At the PBE level, AlSb (space group Cmcm) shows an atomic volume of 24.1 Å³/atom. Experiment gives AlSb (F-43m) a volume of 28.86 Å³/atom (diffraction).
At the PBE level, tetragonal Fe₂NiPt (space group P4/mmm, No. 123) shows an atomic volume of 12.7 Å³/atom.
At the r2SCAN level, orthorhombic V₂AlB₂ (space group Cmmm, No. 65) shows a maximum atomic magnetic moment μ_max of 0.87 μB, a J_s of 0.50 T, an abs(P(E_F)) of 28 % and a FM stabilisation energy against the most favourable competing order of 60 meV per magnetic atom.
According to r2SCAN, I-Cu₂WS₄ has a net spin moment of 0.00 Bohr magnetons per atom.